Simulation summary

crystal & symmetry & system & measured & functional & remark & result \\
\hline
PbSnO$_3$ & P4mm & on the lattice of PbTiO3 & - & GLLB-SC & - & hole mass (harmonic mean over directions) 0.784 m_e \\
La2YAl3O9 & Cmmm & +1% biaxial strain in the (001) plane & - & PBE & - & energy relative to the unstrained cell 2.255 meV/atom; mean in-plane stress, positive in tension 3.555 GPa \\
Hf$_3$Nb$_4$C$_3$N$_4$ & Cm & +1% uniaxial strain along [010] & - & SevenNet-l3i5 (machine-learned potential) & - & volume 11.7 Å³ per atom \\
Pb$_2$SSe & P4/nmm & +1.5% biaxial strain in the (001) plane, other dimensions held & unstrained PbS0.5Se0.5 (alloy, Fm-3m): band gap = 0.33 eV (300 K) & r2SCAN & - & calculated smallest direct gap 0.742 eV \\
wurtzite InAs & P6$_3$mc & -1.2% biaxial strain in the (11-20) plane & - & SevenNet-l3i5 (machine-learned potential) & - & lowest optical phonon at the zone centre (negative if imaginary) 47.88 cm⁻¹ \\
InSn & P6$_3$/mmc & - & - & MS2 & doubtful: it includes the strain energy of another functional's geometry & energy of formation 0.07 eV per atom \\
Al8Se5S3 & Pm & - & - & optB88-vdW & - & calculated smallest direct gap 1.276 eV \\
BaSrRu2O6 & P4/mmm & - & - & PBEsol & - & volume 12.3 Å³ per atom \\
La$_2$TiFeO$_6$ & P4/mmm & - & - & PBE & - & net moment 0.29 μB per atom \\
InGa3Al2N6 & Cm & +1.5% biaxial strain in the (010) plane & - & PET-OMat-S (machine-learned potential) & - & volume 12.3 Å³ per atom \\
FeSbSe$_4$ & - & 2D form & - & vdW-DF & not the ground state & net moment 0.27 μB per atom \\
Ti$_8$N$_5$ & P$\bar{4}$m2 & - & - & LDA & doubtful: it includes the strain energy of another functional's geometry & energy of formation -1.76 eV per atom \\
SnGeCS & R3m & - & - & PBEsol & - & density of states within about 0.2 eV of the Fermi level 0.275 states/eV per atom; mean Fermi velocity 7.150 10⁵ m/s \\
Cd2ZnS2Se & I-4m2 & +1% biaxial strain in the (001) plane & - & r2SCAN & - & energy relative to the unstrained cell 0.740 meV/atom; mean in-plane stress, positive in tension 0.549 GPa \\
NiTe & R$\bar{3}$m & - & NiTe (P63/mmc): volume = 18.45 Å³/atom (diffraction) & rev-vdW-DF2 & - & volume 19.8 Å³ per atom \\
CoBr$_2$ & P$\bar{3}$m1 & - & - & LDA & - & volume 21.3 Å³ per atom \\
C$_3$Si$_7$ & Imm2 & - & - & SevenNet-0 (machine-learned potential) & without LO-TO splitting & top optical phonon 662 cm⁻¹ \\
Ga$_4$TeSe$_3$ & P3m1 & - & - & PBE+D3(BJ) & - & mean electron mass 0.09 electron masses \\
AgInCl₄ & C2/m & under biaxial strain of -0.75% in the (100) plane & - & LDA & - & energy relative to the unstrained cell 0.558 meV/atom; mean in-plane stress, positive in tension -0.507 GPa \\
β-Si$_3$N$_4$ & P6$_3$/m & - & Si3N4 (Fd-3m): band gap = 5.05 eV & HSE06+D3(BJ) & - & calculated band gap 5.69 eV \\
In$_2$SeS & P2$_1$/m & - & - & PBE+D3(BJ) & - & lowest optical phonon at the zone centre (negative if imaginary) 33.19 cm⁻¹ \\
MgSnAs$_2$ & R3m & -3% uniaxial strain along [0001] & - & PBE & - & energy relative to the unstrained cell 4.995 meV/atom; uniaxial stress, positive in tension -1.832 GPa \\
WMoTe$_4$ & P2$_1$/m & +1.5% shear strain between [100] and [010] & - & PBE+D3(BJ) & - & density of states within about 0.4 eV of the Fermi level 0.334 states/eV per atom; energy relative to the unstrained cell 0.913 meV/atom; shear stress 0.802 GPa \\
CsInPb$_2$F$_6$ & R3 & - & - & HSE06@PBE & - & calculated smallest direct gap 4.537 eV \\
AlB$_2$N$_3$ & Fmm2 & at 1 GPa & - & r²SCAN+rVV10 & - & lattice constant a 6.208 Å; lattice constant b 8.122 Å; lattice constant c 4.662 Å; density 2.561 g/cm³; mean distance to the nearest neighbour 1.510 Å; shortest distance from Al to its first shell of neighbours 1.780 Å \\
PdNi & P$\bar{6}$m2 & +1.5% biaxial strain in the (10-10) plane, other dimensions held & - & PBE & - & mean distance to the nearest neighbour 2.660 Å; shortest distance from Ni to its first shell of neighbours 2.660 Å; longest distance from Ni to its first shell of neighbours 2.746 Å \\
CrN & P6$_3$/mmc & - & CrN (Fm-3m): formation enthalpy = -123 kJ/mol (298 K) & r2SCAN & - & energy of formation -0.50 eV per atom \\
LiScO$_2$ & I4$_1$/amd & - & - & r²SCAN0 & - & calculated band gap 6.93 eV \\
orthorhombic LaYO3 & Pnma & started as Pnma & - & MACE-MPA-0 (machine-learned potential) & - & volume 15.5 Å³ per atom \\
ferroelectric orthorhombic HfO$_2$ & - & - & HfO2 (phase not stated): formation enthalpy = -1147.7 kJ/mol, or -3.965 eV/atom & LDA & doubtful: it includes the strain energy of another functional's geometry & energy of formation -3.89 eV per atom \\
In3Ga5TeSe7 & Cm & +1.6% biaxial strain in the (100) plane & - & PBE+D3(BJ) & - & lattice constant a 33.12 Å; lattice constant b 3.963 Å; lattice constant c 6.871 Å; density 5.169 g/cm³; mean distance to the nearest neighbour 2.532 Å; shortest distance from Te to its first shell of neighbours 2.649 Å \\
LiInHf$_2$O$_6$ & R3 & +2% uniaxial strain along [0001] & - & PBE0@PBE & - & calculated smallest direct gap 6.596 eV \\